rock-salt NaCl / MS2 / calculated minimum vertical gap between the valence and conduction bands: 5.93 eV; vs expt.: band gap 8.5 eV
rock-salt strontium monoxide / r²SCANh / calculated minimum vertical gap between the valence and conduction bands: 4.69 eV; vs expt.: smallest direct gap 5.79 eV (at X, at an unstated temperature, by optical measurements, on a single crystal)
CrBr3 (space group R-3) / B3LYP (remark: it relaxed far from the starting structure) / calculated minimum vertical gap between the valence and conduction bands: 3.50 eV; vs expt.: optical gap 1.48 eV (1.6 K, photoluminescence)
BaHo2ZnO5 (space group Pnma) / RPBE (remark: 4f levels left out) / calculated minimum vertical gap between the valence and conduction bands: 3.09 eV